First-principles data

Within DFT (PBEsol), a Se<sub>Ti</sub><sup>0</sup> center (site 1 of 2) in C<sub>2</sub>SeSnTi<sub>4</sub> in P-6m2 (supercell of 32 atoms) is found to have a D(E) averaged from about 0.4 eV below to about 0.4 eV above E<sub>F</sub> of 0.442 states/eV per atom.

Within SCAN+rVV10, Ta2NbW3 in Cmmm is found to have a D(E) averaged from about 0.4 eV below to about 0.4 eV above E<sub>F</sub> of 0.697 states/eV per atom.

Within DFT (PBEsol), Au<sub>12</sub>CuIn<sub>3</sub> in P4/mmm is found to have a D(E) averaged from about 0.4 eV below to about 0.4 eV above E<sub>F</sub> of 0.325 states/eV per atom.

Co<sub>2</sub>MnNi<sub>4</sub>Pd in P-4m2 was studied in DFT (r2SCAN), where its D(E) averaged from about 0.4 eV below to about 0.4 eV above E<sub>F</sub> equals 0.880 states/eV per atom, its spin polarisation near the Fermi level equals -64.15 % and its maximum atom-resolved spin moment equals 3.517 μB.

Within r2SCAN+SOC, a Cd<sub>Zn</sub> center in La<sub>13</sub>Zn<sub>2</sub> in P-1 (site fraction 1/4) is found to have a D(E) averaged from about 0.4 eV below to about 0.4 eV above E<sub>F</sub> of 1.295 states/eV per atom.

A Zn<sub>Ag</sub> center (6-fold site) in Ag<sub>2</sub>BaBi<sub>2</sub> in P-1 (site fraction 1/12) was studied in hybrid DFT (HSE06), where its D(E) averaged from about 0.4 eV below to about 0.4 eV above E<sub>F</sub> equals 0.222 states/eV per atom.

Within DFT (r2SCAN), HfPt<sub>3</sub>Se<sub>5</sub>Te<sub>3</sub> in P3m1 is found to have a D(E) averaged from about 0.4 eV below to about 0.4 eV above E<sub>F</sub> of 0.280 states/eV per atom.

Hf3Ta2NbC6 in P3m1 was studied in DFT (PBEsol), where its D(E) averaged from about 0.4 eV below to about 0.4 eV above E<sub>F</sub> equals 0.257 states/eV per atom.

A Zn<sub>Pt</sub> center (6-fold site) in Ga<sub>4</sub>La<sub>3</sub>Pt<sub>4</sub> in C2/m (site fraction 1/12) was studied in r2SCAN+SOC, where its D(E) averaged from about 0.4 eV below to about 0.4 eV above E<sub>F</sub> equals 0.470 states/eV per atom.

A Zn<sub>Mg</sub> center (10-fold site) in Mg<sub>12</sub>Sc in I4/mmm (x_Zn = 8.33%) was studied in DFT (PBEsol), where its D(E) averaged from about 0.4 eV below to about 0.4 eV above E<sub>F</sub> equals 0.461 states/eV per atom.

A V<sub>Pd</sub><sup>0</sup> center in CPdTa<sub>2</sub> in R-3m (supercell of 28 atoms) was studied in DFT (PBEsol), where its D(E) averaged from about 0.4 eV below to about 0.4 eV above E<sub>F</sub> equals 0.537 states/eV per atom.

Within HISS, CuRh<sub>3</sub>Ti<sub>2</sub> in P-3m1 is found to have a D(E) averaged from about 0.4 eV below to about 0.4 eV above E<sub>F</sub> of 0.192 states/eV per atom.

Within hybrid DFT (HSE06), ZrRhAs in P31m (remark: doubtful: the average over energy may be far from the value at the Fermi level itself, and can even change the other way) is found to have a D(E) averaged from about 0.4 eV below to about 0.4 eV above E<sub>F</sub> of 0.371 states/eV per atom.

Within hybrid DFT (HSE06), WV2O6 in P42/mnm is found to have a D(E) averaged from about 0.4 eV below to about 0.4 eV above E<sub>F</sub> of 0.001 states/eV per atom and a maximum atom-resolved spin moment of 1.628 μB. When it is measured, the ordered moment is 0.9 μB (for V, neutron powder diffraction).

In substituting for Sn in Cu2HgSnSe2Te2 in C2 (16.7% In) was studied in r2SCAN+SOC, where its D(E) averaged from about 0.4 eV below to about 0.4 eV above E<sub>F</sub> equals 0.259 states/eV per atom.

A Zn<sub>Ga</sub> center in CuGa<sub>2</sub>Ir<sub>2</sub>MnTi<sub>2</sub> in P-4m2 (site fraction 1/8) was studied in DFT (PBEsol), where its D(E) averaged from about 0.4 eV below to about 0.4 eV above E<sub>F</sub> equals 0.422 states/eV per atom.

Within hybrid DFT (HSE06), a Ga<sub>Al</sub> center (site 1 of 2) in Al<sub>4</sub>Co<sub>2</sub>CuNi in Amm2 (site fraction 1/16) is found to have a D(E) averaged from about 0.4 eV below to about 0.4 eV above E<sub>F</sub> of 0.254 states/eV per atom.

Within HSE12s, Ti3Co in Cmcm is found to have a D(E) averaged from about 0.4 eV below to about 0.4 eV above E<sub>F</sub> of 0.787 states/eV per atom.

Nb<sub>7</sub>P<sub>8</sub>Ta in Cmm2 was studied in TM, where its D(E) averaged from about 0.4 eV below to about 0.4 eV above E<sub>F</sub> equals 0.233 states/eV per atom.

A neutral Hf-on-Ni antisite in HfZrNi4 in F-43m (24-atom cell) was studied in optB86b-vdW, where its D(E) averaged from about 0.4 eV below to about 0.4 eV above E<sub>F</sub> equals 0.921 states/eV per atom.

Within DFT (PBEsol), a V<sub>Pd</sub><sup>0</sup> center (next to 2 Au, 1 Ca and 6 Pd) in AuCaPd<sub>3</sub> in Imma (supercell of 30 atoms) is found to have a D(E) averaged from about 0.4 eV below to about 0.4 eV above E<sub>F</sub> of 0.564 states/eV per atom.

Within DFT (LDA), a V<sub>Tc</sub><sup>0</sup> center (6-fold site) in C14 Laves phase ScTc<sub>2</sub> in P6<sub>3</sub>/mmc (supercell of 36 atoms) is found to have a D(E) averaged from about 0.4 eV below to about 0.4 eV above E<sub>F</sub> of 0.979 states/eV per atom.

Within HSE12s, CrB-type manganese monoboride (remark: doubtful: it relaxed to a cell whose proportions differ from the given one's by over 8%) is found to have a D(E) averaged from about 0.4 eV below to about 0.4 eV above E<sub>F</sub> of 0.212 states/eV per atom, a spin polarisation near the Fermi level of -20.45 % and a maximum atom-resolved spin moment of 4.141 μB.

A neutral V vacancy in Ta2V3Co in R-3m (24-atom cell) was studied in hybrid DFT (HSE06), where its D(E) averaged from about 0.4 eV below to about 0.4 eV above E<sub>F</sub> equals 0.688 states/eV per atom.

S<sub>3</sub>SnTeV in P3m1 was studied in rVV10, where its D(E) averaged from about 0.4 eV below to about 0.4 eV above E<sub>F</sub> equals 0.476 states/eV per atom, its spin polarisation near the Fermi level equals 69.21 % and its maximum atom-resolved spin moment equals 1.240 μB.

Within DFT (r2SCAN), a Co<sub>Ge</sub> center in L12 Fe<sub>3</sub>Ge (site fraction 1/8) is found to have a D(E) averaged from about 0.4 eV below to about 0.4 eV above E<sub>F</sub> of 0.532 states/eV per atom, a spin polarisation near the Fermi level of -20.33 % and a maximum atom-resolved spin moment of 2.744 μB.

A Nb<sub>W</sub> center (7-fold site) in MoO<sub>8</sub>W<sub>2</sub> in Amm2 (site fraction 1/6) was studied in AM05+U, where its D(E) averaged from about 0.4 eV below to about 0.4 eV above E<sub>F</sub> equals 0.243 states/eV per atom.

A P<sub>N</sub> center in MAX-phase InNZr<sub>2</sub> (site fraction 1/8) was studied in r2SCAN+SOC, where its D(E) averaged from about 0.4 eV below to about 0.4 eV above E<sub>F</sub> equals 0.397 states/eV per atom.

A V<sub>Pt</sub><sup>0</sup> center in Ga<sub>3</sub>PtZr<sub>2</sub> in P6<sub>3</sub>/mmc (supercell of 36 atoms) was studied in DFT (PBEsol), where its D(E) averaged from about 0.4 eV below to about 0.4 eV above E<sub>F</sub> equals 0.785 states/eV per atom.

Within HSE12s, a neutral Ag vacancy in Mo7Ag in P4/mmm (32-atom cell) is found to have a D(E) averaged from about 0.4 eV below to about 0.4 eV above E<sub>F</sub> of 0.698 states/eV per atom.

An Au<sub>Pt</sub><sup>0</sup> center in AuMg<sub>4</sub>PdPt<sub>2</sub> in R-3m (supercell of 32 atoms) was studied in rev-vdW-DF2, where its D(E) averaged from about 0.4 eV below to about 0.4 eV above E<sub>F</sub> equals 0.325 states/eV per atom.

A V<sub>Rh</sub><sup>0</sup> center (next to 12 Rh) in Rh<sub>7</sub>Y in Fm-3m (supercell of 32 atoms) was studied in hybrid DFT (HSE06), where its D(E) averaged from about 0.4 eV below to about 0.4 eV above E<sub>F</sub> equals 0.648 states/eV per atom.